Calculated properties

HfZrO4 [Pc], -1.5% biaxial strain in the (001) plane | rVV10 | strain energy per atom 7.668 meV per atom | avg. in-plane stress (+ = tension) -6.778 GPa
Al2O3 [No. 148], -1% [0001] uniaxial strain | PBEsol (remark: doubtful) | reciprocal of the direction-averaged inverse hole effective mass 1.647 m₀
MoReS4 [No. 187], under an applied pressure of 2 GPa | rev-vdW-DF2 | lattice constant a 3.140 Å | cell parameter along the c axis 11.91 Å | density ρ 6.698 g/cm^3 | mean nearest-neighbor separation 2.403 Å | d_min(Mo–first shell) 2.403 Å | longest Mo bond length in the first coordination shell 2.403 Å
Ba3ZrSn2O9 [No. 123] | PET-OMat-S (machine-learned potential) | atomic volume 15 Å3/atom
Sc5AlN6 [No. 12] | PET-MAD-S 1.6+D3(BJ) (machine-learned potential) | formation enthalpy -2.1 eV per atom
Ge2SeTe [P4/mmm], at 1 GPa | r2SCAN | lowest q = 0 optical phonon frequency ν_opt (minus sign if imaginary) -122.3 cm-1
rosiaite-type SrSb2O6 | RPBE | atomic volume 16 Å3/atom [lab value: volume = 14.35 Å³/atom (294 K, diffraction)]
ordered Si0.5Ge0.5 [No. 164], under uniaxial strain of -4.5% in the [0001] direction, other dimensions fixed | GFN1-xTB (tight binding) (remark: without LO-TO splitting) | maximum zone-center phonon frequency (no LO-TO splitting) 443 cm-1 [lab value: Si0.5Ge0.5 (diamond-type random alloy, Fd-3m): highest zone-centre phonon = 490 cm⁻¹ (film, 300 K, Raman scattering)]
CdHgZnTe3 [No. 44], biaxially strained by +1.5% in the (001) plane | GLLB-SC | electron band mass 0.04 m₀
Cd3Se2S [No. 44] | Stillinger-Weber (force field) | atomic volume 27 Å3/atom
HfSi3C4 [No. 156] | PBE (remark: doubtful) | electron band mass 0.87 m₀
GaAl2B2As5 [No. 44], -2% [100] uniaxial strain | r2SCAN | electron band mass 0.35 m₀